DFT results

| Formula | Symmetry | Case | Functional | Remark | Result | lab value |
|---|---|---|---|---|---|---|
| Ba2RuSnO6 | Fm-3m | at 6 GPa | r2SCAN meta-GGA | - | volume per atom 13.1 Å³ per atom | - |
| hexagonal BaVSe<sub>3</sub> | - | - | PET-OMat-S (machine-learned potential) | - | volume per atom 25.6 Å³ per atom | volume 24.87 Å³/atom (diffraction) |
| Nb4CAs3 | P3m1 | - | PET-MAD-S 1.6 (machine-learned potential) | - | elastic modulus C<sub>44</sub> 147.0 GPa; VRH Poisson's ratio 0.254; polycrystalline longitudinal sound velocity 6.314 km s⁻¹; aggregate shear-wave velocity V<sub>S</sub> 3.624 km s⁻¹; θ<sub>D</sub> from the mean sound velocity 475.9 K | - |
| TiP-type molybdenum monocarbide | - | - | r2SCAN meta-GGA | - | DOS within ~0.2 eV of E<sub>F</sub> 0.331 states/eV per atom | - |
| rock-salt silver chloride | - | biaxially strained by -1.5% in the (110) plane | DFT (PBE) | - | static dielectric constant κ 15.0 | unstrained AgCl (Fm-3m): static permittivity 11.15 (295 K) |
| tetragonal zirconium dioxide | - | biaxially strained by -1.5% in the (001) plane | GW (G0W0@PBE) | - | calculated energy band gap 5.67 eV | unstrained ZrO2 (tetragonal, P42/nmc): band gap 5.8 eV |
| Cu3V2Sb4 | P63/mmc | -2.25% uniaxial strain along [1-100] | rSCAN | - | DOS within ~0.4 eV of E<sub>F</sub> 0.430 states/eV per atom | - |
| SrSc2ZrO6 | P21/c | - | HSE06 hybrid DFT | - | calculated energy band gap 4.50 eV | - |
| MgNi<sub>2</sub>Ta<sub>2</sub>O<sub>8</sub> | C2/c | - | PBE+U | - | a-axis lattice constant 19.21 Å; b lattice parameter 5.945 Å; cell length c 5.131 Å; cell angle beta (conventional cell) 90.60 deg | - |
| B<sub>3</sub>Sb<sub>2</sub>As | Imm2 | biaxially strained by +0.75% in the (001) plane | DFT-LDA | - | CBM effective mass 0.29 m0 | - |
| ordered Ba<sub>0.5</sub>Ca<sub>0.5</sub>TiO<sub>3</sub> | Amm2 | - | PBEsol+U | - | calculated energy band gap 2.38 eV | - |
| antimony(III) telluride | R-3m | biaxially strained by +1.5% in the (0001) plane | PBE+D3(BJ) | - | lattice strain Δd/d<sub>0</sub> of the (0001) planes -1.599 % | - |
| HfSnO4 | I41/a | at 4 GPa | MS2 | - | volume per atom 10.9 Å³ per atom | - |
| ScSbSeTe<sub>2</sub> | R3m | - | PBE+D3(BJ) | doubtful | DOS within ~0.2 eV of E<sub>F</sub> 0.019 states/eV per atom | - |
| cubic STO | - | biaxially strained by +4.5% in the (001) plane | PET-OMAD-S (machine-learned potential) | - | volume per atom 12.6 Å³ per atom | unstrained SrTiO3 (Pm-3m): volume 11.85 Å³/atom (diffraction) |
| AgCuSnBi | Pmm2 | - | DFT (PBE) | - | volume per atom 23.1 Å³ per atom | - |